{"compound": "Ga₂CuPdCa", "space_group": "I-4m2, no. 119", "method": "LDA", "remark": "doubtful: it includes the strain energy of another functional's geometry", "ΔEf [eV/atom]": -0.51}
{"compound": "Fe3B2", "space_group": "P4/mbm", "method": "GGA-PBEsol", "atomic volume [Å³/atom]": 8.4}
{"compound": "BaAgPSe4", "space_group": "I-4", "system": "on the lattice of BaAgPS4", "method": "r²SCAN", "remark": "doubtful: it relaxed to a cell whose proportions differ from the given one's by over 8%", "harmonic average of the effective mass of holes over crystal directions [m_e]": 2.820, "median ħω of optical transitions [eV]": 5.168}
{"compound": "lanthanum hafnium oxide", "space_group": "C2/m, no. 12", "method": "r²SCAN", "atomic volume [Å³/atom]": 17.9}
{"compound": "Hf₇TaN₄", "space_group": "P3m1, no. 156", "system": "+1.6% biaxial strain in the (0001) plane", "method": "PET-OMat-S (machine-learned potential)", "atomic volume [Å³/atom]": 15.6}
{"compound": "Mg₄PbS₃Se₂", "space_group": "I4mm, no. 107", "method": "HSE", "theoretical energy band gap [eV]": 1.63}
{"compound": "ordered SnS₀.₂₅Se₁.₅Te₀.₂₅", "space_group": "P3m1, no. 156", "method": "r²SCAN+D3(BJ)", "K0 [GPa]": 32}
{"compound": "CdRu₃Ta₈", "space_group": "P4/mmm, no. 123", "method": "r²SCAN", "N(E) within ~0.4 eV of EF [states/eV per atom]": 0.793}
{"compound": "TiMnIrRu", "space_group": "P-43m", "method": "HSE03", "N(E) within ~0.4 eV of EF [states/eV per atom]": 0.470, "spin polarisation in the vicinity of the Fermi level [%]": 53.36, "maximum local spin moment [μB]": 4.187}
{"compound": "CsCl-type iron monoaluminide", "system": "+1.6% biaxial strain in the (111) plane", "experiment": "unstrained FeAl (Pm-3m): band gap = 0 eV (metallic, no gap)", "method": "HSE", "theoretical energy band gap [eV]": 0.00}
{"compound": "ordered Hf₀.₇₅Zr₀.₂₅Se₂", "space_group": "Pmmm, no. 47", "method": "HSE", "theoretical energy band gap [eV]": 0.00}
{"compound": "SnS2", "space_group": "Fd-3m", "system": "at 1 GPa", "method": "LDA", "electron effective mass [m_e]": 0.41}